DFT results

Formula  Space group  System  Method  Remark  Result  experiment
CrTiHfN$_3$  P3m1  neutral Cr vacancy, 24 atoms per supercell  PBEsol+DMFT  not the ground state  highest long-lived on-site d-electron moment in the paramagnetic (PM) phase 2.210 μ_B; largest instantaneous d-shell moment m$_{inst}$ 2.632 μ_B  -
monoclinic Gd$_2$O$_3$  C2/m  Sc substituting for Gd (site 1 of 3), dopant: Sc, 8.33%  DD-RSH-CAM  -  computed widest gap in the density of states around E$_F$ 6.170 eV; computed HOMO-LUMO energy gap ΔE$_{HL}$ 6.170 eV; total spin moment m$_s$ of the cell 77 μ_B; maximum spin magnetic moment on a single atom 6.986 μ_B  Gd2O3 (C2/m): optical gap 5.1 eV (roughly, at an unstated temperature, by electron energy-loss spectroscopy, on a thinned polycrystal)
GeSe  C2/m  -  LDA  -  volume per atom 22 Å3/atom  GeSe (Pnma): volume 22.57 Å³/atom (diffraction)
ScCr2AlO6  R3  neutral Sc vacancy, 40-atom cell, from the pure elements  r2SCAN  doubtful  defect formation energy 9.5 eV  -
Sr2Pd2Ga  Immm  (100) surface, 8.6 Å film  PBEsol  -  surface formation energy 0.9 J m⁻²  -
RhAl$_2$(10-10) surface  P-62m  t$_{film}$ = 18.4 Å  r²SCAN+SOC  -  work function Φ 4.6 eV  -
LiSrMgSiN3  C2/m  -  PET-MAD-S 1.6 (machine-learned potential)  -  heat of formation -1.2 eV atom⁻¹  -
PtV$_2$Se$_6$  C2/m  neutral vanadium interstitial, 27 atoms per supercell  rVV10  doubtful  DOS near E$_F$ (about ±0.4 eV) 0.561 states/eV per atom; electron spin polarization in an energy window around E$_F$ 20.53 %; total spin moment m$_s$ of the cell 5.431 μ_B; maximum spin magnetic moment on a single atom 1.680 μ_B  -